First-principles data

hafnium nitride HfN [P6$_{3}$/mmc], (10$\bar{1}$0) slab, 5.5-Å-thick slab by r²SCAN (remark: doubtful) => work function Φ 4.0 eV; vs measured: HfN (Fm-3m): work function = 3.7 eV
vanadium niobium carbide VNbC$_{2}$ [P$\bar{6}$] by GGA-PBEsol => average volume per atom 11 Å3/atom
I-Cu$_{2}$WS$_{4}$ [I$\bar{4}$2m], nanosheet, 3L by HSE => theoretical E$_{gap}$ 2.4 eV; vs measured: bulk Cu2WS4 (I-42m): band gap = 2.1 eV (powder, diffuse reflectance)
Pb4S3Se [R-3m] by HSE => theoretical widest band gap in the vicinity of the Fermi level 0.731 eV, theoretical energy of the lowest unoccupied state relative to the highest occupied state 0.731 eV
VOClBr [Imm2], nanosheet, 3L by vdW-DF-C09 => DOS near E$_{F}$ (about ±0.2 eV) 0.439 states/eV per atom, electron spin polarization in an energy window around E$_{F}$ 99.87 %, max. atomic spin moment m$_{s}$ 1.122 μ_B
tungsten molybdenum silicide W$_{2}$MoSi$_{6}$ [C222], (001) slab, 13.2-Å-thick slab by r²SCAN (remark: doubtful: it includes the strain energy of another functional's geometry) => γ$_{surf}$ 2.1 J/m²
β-BiI [C2/m], Te substituting for I (site 1 of 2), 1 in 12 by PBE+D3(BJ) => cell length a 14.39 Å, unit cell dimension b 4.357 Å, c lattice constant 10.58 Å, average distance from the dopant site to its 2 nearest neighbors 2.959 Å, change in average atomic volume -1.645 %
intermetallic RuCo$_{3}$Ni$_{2}$ [Pmmm] by GGA-PBEsol => magnetization M 0.9 μB per atom
titanium tungsten oxide TiWO$_{5}$ [Cc] by GGA-PBEsol => cell length a 12.49 Å, unit cell dimension b 4.826 Å, c lattice constant 5.435 Å
Sr2TiTaO6 [P4/mmm], Ba substituting for Sr, 1 in 8 by GGA-PBEsol => substitutional energy 0.2 eV
Li$_{16}$Ta$_{2}$P$_{8}$O [R$\bar{3}$] by GGA-PBEsol => cell length a 7.012 Å, c lattice constant 29.84 Å, density 2.888 g cm⁻³, average nearest-neighbor distance ⟨d$_{NN}$⟩ 2.334 Å, average distance between Ta and its 4 nearest neighbours 2.362 Å
Ge$_{5}$Si$_{7}$ [Cm] by GGA-PBEsol => cell length a 12.98 Å, unit cell dimension b 3.923 Å, c lattice constant 11.06 Å, angle β between the conventional lattice vectors a and c 115.3 °
intermetallic LaCu$_{2}$In [Fm$\bar{3}$m], (110) slab, 9.6-Å-thick slab by GGA-PBEsol => DOS near E$_{F}$ (about ±0.2 eV) 0.707 states/eV per atom
MoWS4 [C2/m], sheet, 1 layer by DFT-LDA => ionization energy 6.0 eV
Ba$_{2}$Li$_{2}$CS [P$\bar{6}$m2], (11$\bar{2}$0) slab, 8.3-Å-thick slab by MS2 => electron affinity 2.0 eV
intermetallic Pt$_{3}$In$_{2}$ [P6$_{3}$/mmc] by GGA-PBE => DOS near E$_{F}$ (about ±0.4 eV) 0.205 states/eV per atom